Calculated properties

With r²SCAN+rVV10, we obtain for SrGe2Te3 [P-3m1] a ΔE_f of -0.61 eV/atom.
Calculations on Zn3SnPb2As3Sb3 [Cm] with optB88-vdW (remark: doubtful: it includes the strain energy of another functional's geometry) yield a ΔE_f of 0.04 eV/atom.
With r2SCAN, we obtain for RuNi3Cu3Al [R3m] a ΔE_f of 0.00 eV/atom.
Calculations on Zn2Hg3S2Te3 [Cm] with r2SCAN yield a ΔE_f of -0.37 eV/atom.
Calculations on Hf2CdC [Cmcm] with PBEsol yield a ΔE_f of -0.65 eV/atom.
With PBEsol, we obtain for Zn2SSe [Cm] (Cm order with 44% unlike pairs) a ΔE_f of -0.74 eV/atom.
Calculations on Pt10GaPb [Pmmm] with HSE06 yield a ΔE_f of -0.26 eV/atom.
With HSE06, we obtain for Nb4Mo3Co2 [P-3m1] (remark: doubtful: it includes the strain energy of another functional's geometry) a ΔE_f of -0.05 eV/atom.
Calculations on ordered MoPtSe2.5Te1.5 [P3m1] with optB88-vdW (remark: doubtful: it includes the strain energy of another functional's geometry) yield a ΔE_f of -0.21 eV/atom.
With r2SCAN, we obtain for ordered Rb0.5K0.5ScS2 [P-6m2] a ΔE_f of -2.02 eV/atom.
In experiments on YTaO4 (P2/c), the formation enthalpy is -2067 kJ/mol (M' monoclinic, powder, 298 K, oxide melt solution calorimetry with literature oxide enthalpies). With PBEsol, we obtain for M'-YTaO4 [P2/c] a ΔE_f of -3.37 eV/atom.
Calculations on PbCd4S3Se2 [R3m] with r2SCAN yield a ΔE_f of -0.69 eV/atom.
With OFR2, we obtain for Ba2CuF6 [I4/mmm] a ΔE_f of -3.15 eV/atom.
Calculations on C5H5N3Te [P-1] with r²SCAN+D3(BJ) yield a ΔE_f of 0.06 eV/atom.
With r2SCAN, we obtain for Ni3Pt2Ga [Cmmm] a ΔE_f of -0.29 eV/atom.
In experiments on CdGa2O4 (Fd-3m), the formation enthalpy is -1355 kJ/mol (298 K). Calculations on CdGa2O4 [P-42m] with PBEsol yield a ΔE_f of -1.62 eV/atom.